{"compound": "orthorhombic BaSi₂O₅", "method": "BLYP", "volume [Å³ per atom]": 16.2, "measured": "volume 15.05 Å³/atom (diffraction)"}
{"compound": "cobalt titanium oxide (CoTiO₃)", "space_group": "#148", "method": "vdW-DF3-opt2", "volume [Å³ per atom]": 10.1, "measured": "volume 10.31 Å³/atom (diffraction)"}
{"compound": "AuGa₂ intermetallic", "space_group": "#225", "method": "vdW-DF-cx", "volume [Å³ per atom]": 19.1, "measured": "volume 18.57 Å³/atom (diffraction)"}
{"compound": "YAB (YAl₃B₄O₁₂)", "space_group": "#155", "method": "RPBE", "volume [Å³ per atom]": 9.5, "measured": "volume 9.02 Å³/atom (diffraction)"}
{"compound": "Bi2Hg3S2Cl8", "space_group": "C2/m", "method": "r2SCAN+rVV10", "volume [Å³ per atom]": 26.5, "measured": "volume 26.40 Å³/atom (293 K, diffraction)"}
{"compound": "Ba₄Ge₃S₉Cl₂", "space_group": "#173", "method": "r2SCAN-L", "volume [Å³ per atom]": 28.4, "measured": "volume 27.96 Å³/atom (293 K, diffraction)"}
{"compound": "B1 BaS", "method": "revPBE+D3", "volume [Å³ per atom]": 32.1, "measured": "volume 32.58 Å³/atom (diffraction)"}
{"compound": "MgBa₃Sb₂O₉", "space_group": "#194", "method": "LDA", "volume [Å³ per atom]": 13.7, "measured": "volume 14.21 Å³/atom (diffraction)"}
{"compound": "rock-salt CoO", "space_group": "#225", "method": "optB88-vdW", "volume [Å³ per atom]": 9.2, "measured": "volume 9.68 Å³/atom (diffraction)"}
{"compound": "Tm2CdS4", "space_group": "Fd-3m", "method": "MS2", "volume [Å³ per atom]": 24.3}
{"compound": "BaCuSeF", "space_group": "P4/nmm", "method": "r2SCAN+rVV10", "volume [Å³ per atom]": 20.1}
{"compound": "kagome Bi₅Ti₃Cs", "method": "HSE06+D3", "volume [Å³ per atom]": 27.7}
{"compound": "delafossite CuLaO₂", "method": "revTPSS", "volume [Å³ per atom]": 18.1, "measured": "volume 18.10 Å³/atom (diffraction)"}
{"compound": "K3Mo10O30", "space_group": "C2/m", "method": "rVV10", "volume [Å³ per atom]": 14.3, "measured": "volume 14.08 Å³/atom (diffraction)"}
{"compound": "LaSbS2Br2", "space_group": "P21/c", "method": "rVV10", "volume [Å³ per atom]": 28.8, "measured": "volume 28.48 Å³/atom (diffraction)"}
{"compound": "ScF3", "space_group": "Pm-3m", "method": "BLYP", "volume [Å³ per atom]": 17.1, "measured": "volume 16.15 Å³/atom (300 K, diffraction)"}
{"compound": "α-Sn₂Pd", "method": "optB86b-vdW", "volume [Å³ per atom]": 22.0, "measured": "volume 21.37 Å³/atom (diffraction)"}
{"compound": "LaNiC2", "space_group": "Amm2", "method": "rev-vdW-DF2", "volume [Å³ per atom]": 13.8}
{"compound": "Li₂MoO₆Te", "space_group": "#14", "method": "HSE06", "volume [Å³ per atom]": 12.2, "measured": "volume 12.17 Å³/atom (293 K, diffraction)"}
{"compound": "mullite-type PbAlO₄B", "method": "r2SCAN", "volume [Å³ per atom]": 11.6, "measured": "volume 11.33 Å³/atom (diffraction)"}
{"compound": "β-CrK₂O₄", "method": "HSE06", "volume [Å³ per atom]": 17.2, "measured": "volume 16.84 Å³/atom (diffraction)"}
{"compound": "alpha-Bi₂O₃", "space_group": "#14", "method": "PBEsol", "volume [Å³ per atom]": 16.3, "measured": "volume 16.47 Å³/atom (diffraction)"}
{"compound": "tetragonal CeC₂", "space_group": "#139", "method": "r2SCAN", "volume [Å³ per atom]": 15.7, "measured": "volume 16.21 Å³/atom (diffraction)"}
{"compound": "MnP-type IrSi", "method": "vdW-DF3-opt2", "volume [Å³ per atom]": 14.3, "measured": "volume 13.99 Å³/atom (diffraction)"}
{"compound": "cadmium antimonide (CdSb)", "space_group": "#61", "method": "SCAN", "volume [Å³ per atom]": 28.7, "measured": "volume 28.46 Å³/atom (diffraction)"}
{"compound": "gold selenide (AuSe)", "space_group": "#12", "method": "rVV10", "volume [Å³ per atom]": 24.4, "measured": "volume 23.02 Å³/atom (diffraction)"}
{"compound": "ZnBi₂B₂O₇", "space_group": "#32", "method": "PBE+D3", "volume [Å³ per atom]": 12.2, "measured": "volume 12.13 Å³/atom (293 K, diffraction)"}
{"compound": "CsCl-type AlIr", "method": "RPBE", "volume [Å³ per atom]": 13.9}
{"compound": "WCeO₄Cl", "space_group": "#7", "method": "revPBE", "volume [Å³ per atom]": 16.9, "measured": "volume 15.78 Å³/atom (298 K, diffraction)"}
{"compound": "iron aluminum silicide (Fe₃Al₂Si₄)", "space_group": "#63", "method": "vdW-DF-cx", "volume [Å³ per atom]": 12.3, "measured": "volume 12.81 Å³/atom (293 K, diffraction)"}
{"compound": "CaF2", "space_group": "Fm-3m", "method": "r2SCAN", "volume [Å³ per atom]": 13.4, "measured": "volume 13.59 Å³/atom (diffraction)"}
{"compound": "orthorhombic CaCl₂", "space_group": "#58", "method": "optB88-vdW", "volume [Å³ per atom]": 27.5, "measured": "volume 28.09 Å³/atom (diffraction)"}